{"compound": "F8LuU", "space_group": "P-4", "method": "r2SCAN+U", "energy of formation [eV/atom]": -3.96}
{"compound": "AlCNb2 MAX phase", "method": "PBE", "net moment [μB/atom]": 0.00}
{"compound": "LiMgMnTe3", "space_group": "Cm", "method": "r²SCAN", "largest atomic moment [μB]": 4.10, "magnetisation [T]": 0.25, "size of the spin polarisation at Fermi level [%]": 100, "lead of parallel spins over the best other order [meV per magnetic atom]": 38.7}
{"compound": "BrSbTe", "space_group": "P3m1", "method": "r2SCAN+rVV10", "computed least direct gap [eV]": 0.98}
{"compound": "MnFeCo3", "space_group": "P2/m", "method": "r²SCAN", "largest atomic moment [μB]": 3.38, "magnetisation [T]": 2.36, "size of the spin polarisation at Fermi level [%]": 7, "lead of parallel spins over the best other order [meV per magnetic atom]": 146}
{"compound": "Dy2O2S", "space_group": "P-3m1", "method": "r2SCAN+rVV10", "bulk modulus [GPa]": 136}
{"compound": "Al3AuNi2Zr3", "space_group": "P-62m", "method": "r²SCAN", "volume [Å³/atom]": 16.8}
{"compound": "Ce3TiSb5", "space_group": "P63/mcm", "method": "r²SCAN", "energy of formation [eV/atom]": -1.10}
{"compound": "Cs3NaPd2H4", "space_group": "Cmcm", "method": "r²SCAN", "volume [Å³/atom]": 24.0}
{"compound": "Co2(OH)F3", "space_group": "P-3m1", "method": "r2SCAN+rVV10", "volume [Å³/atom]": 10.0}
{"compound": "O12Tl3U4", "space_group": "Im-3m", "method": "r²SCAN", "largest atomic moment [μB]": 0.71, "magnetisation [T]": 0.00, "size of the spin polarisation at Fermi level [%]": 0.0, "lead of parallel spins over the best other order [meV per magnetic atom]": -8}
{"compound": "As4CuFe3K", "space_group": "P2", "method": "r2SCAN+rVV10", "volume [Å³/atom]": 22.8}
{"compound": "C40 CrSi2", "space_group": "P6222", "observed": "density = 4.93 g/cm³ (298 K, experimental, not X-ray density)", "method": "PBE", "density [g/cm³]": 5.04, "energy above competing phases [meV/atom]": 13, "cohesive energy [eV/atom]": 4.77}
{"compound": "cubic AgCl6Cs2Fe", "method": "r²SCAN", "energy of formation [eV/atom]": -1.56}
{"compound": "BaN2Zr", "space_group": "P4/nmm", "observed": "band gap = 1.97 eV (polycrystal, optical absorption edge)", "method": "r²SCAN", "computed band gap [eV]": 1.46}
{"compound": "CuF4Na3", "space_group": "R3m", "method": "r2SCAN+rVV10", "density [g/cm³]": 3.49, "cohesive energy [eV/atom]": 3.89}
{"compound": "antifluorite Ca2Si", "system": "compare: structure", "method": "RPBE against the same structure", "energy in RPBE above the lower structure in its try's report [meV per atom]": 1}
{"compound": "Cl6CrNb", "space_group": "C2", "method": "r2SCAN+U+rVV10", "energy of formation [eV/atom]": -1.42}
{"compound": "Ca3H4Te", "space_group": "P4/mmm", "method": "r²SCAN", "computed band gap [eV]": 0.82}
{"compound": "RbNaV2O6", "space_group": "C2/c", "method": "r2SCAN+rVV10", "shear modulus [GPa]": 22, "Young's modulus [GPa]": 55}
{"compound": "Cs2O4SrTh", "space_group": "P2/m", "method": "HSE06", "computed least direct gap [eV]": 3.70}
{"compound": "HgRb2SnTe4", "space_group": "I-42m", "method": "HSEsol", "computed least direct gap [eV]": 1.66, "density [g/cm³]": 5.85, "energy above competing phases [meV/atom]": -25}
{"compound": "fergusonite NbO4Y", "method": "HSE06", "energy of formation [eV/atom]": -3.30}
{"compound": "γ'-CMo", "space_group": "P63/mmc", "method": "r²SCAN", "shear modulus [GPa]": 139, "Young's modulus [GPa]": 367}